Calculated properties

LiCePd2As2 (P-3m1), face: (0 0 1)
functional: r2SCAN, with faces that a learned potential relaxed and DFT didn't
nanoparticle formation energy ΔE$_{f}$ at a size of 5 nm, using slab models relaxed only with a machine-learned interatomic potential: -0.824 eV/atom

MgAl(HAsO4)(AsO4)·2H2O (P21), (001) surface
functional: r2SCAN+rVV10
surface energy σ: 0.77 J m⁻²

TlCu4Te3 (Pmmm), (001) surface
functional: r²SCAN
surface energy σ: 0.01 J m⁻²

kesterite copper zinc tin selenide (I$\bar{4}$, tetragonal)
functional: r²SCAN
average volume per atom: 23.1 Å³/atom
experimental value: Cu2ZnSnSe4 (I-42m): volume 22.93 Å³/atom (diffraction)

MgPt3 (Pm-3m), (111) surface
functional: RPA, on RPBE's structures
RPA adsorption energy of H: -0.55 eV
RPA adsorption energy of CO: -1.38 eV
E$_{ads}$(H) − E$_{ads}$(CO) (RPA): 0.83 eV

orthorhombic MgZn$_{2}$S$_{3}$ (Imm2, orthorhombic)
functional: G0W0@r2SCAN (with r2SCAN's spin-orbit coupling added)
calculated G0W0+SOC direct band gap: 4.09 eV
calculated G₀W₀+SOC gap difference E$_{g}$(direct) − E$_{g}$(fundamental): 0.00 eV

orthorhombic BaB$_{4}$S$_{7}$ (Pmn2$_{1}$, orthorhombic), (010) facet
functional: r²SCAN
ionization energy: 5.09 eV

InNbO4 (P2/c)
functional: r²SCAN
calculated bandgap energy: 3.77 eV

hexagonal LaI$_{2}$F (P6$_{3}$/mmc, hexagonal)
functional: an estimate of Ce³⁺'s light (PBEsol ΔSCF and a learned potential's force constants, scaled to measurement)
estimated E$_{em}$ (Ce³⁺, 5d→4f): 3.56 eV

tetragonal Ag$_{16}$In$_{7}$B$_{8}$AsS$_{32}$ (I$\bar{4}$, tetragonal), (102) facet
functional: r²SCAN
surface energy σ: 0.35 J m⁻²

cubic Mn$_{2}$Sc$_{2}$O$_{7}$ (Fd$\bar{3}$m, cubic)
functional: r²SCAN
D$_{calc}$: 4.72 g/cc
ΔE vs. competing phases: -25 meV atom⁻¹
E$_{coh}$: 6.00 eV/atom

orthorhombic Ag(C$_{6}$H$_{6}$)(ClO$_{4}$) (Cmcm, orthorhombic)
functional: r2SCAN+rVV10
calculated bandgap energy: 3.46 eV

orthorhombic Cu$_{2}$GeS$_{3}$ (copper germanium sulphide) (Imm2, orthorhombic)
functional: r²SCAN
enthalpy of formation: -0.41 eV/atom
experimental value: Cu2GeS3 (Cc): formation enthalpy -213.7 kJ/mol (298 K, EMF with Cu4RbCl3I2 solid electrolyte)

tetragonal Th$_{2}$Cu (I4/mcm, tetragonal)
functional: PBEsol
mean surface energy of the equilibrium morphology: 1.367 J m⁻²
particle flatness (Wulff model): 1
particle elongation (Gibbs–Wulff construction): 1
sphericity of the Wulff shape: 0.96
energy of formation for a particle 5 nanometres in size: 0.182 eV/atom

monoclinic Ac$_{5}$Pd$_{2}$O$_{12}$ (C2/m, monoclinic)
functional: r²SCAN
enthalpy of formation: -2.60 eV/atom

SnGeO4 (Cmmm)
functional: G0W0 with the Wannier-Mott model (from r2SCAN)
remark: with the binding by the Wannier-Mott model
calculated E$_{g}$^opt (G0W0+BSE): 3.35 eV
lowest direct exciton energy (G0W0+BSE): 3.35 eV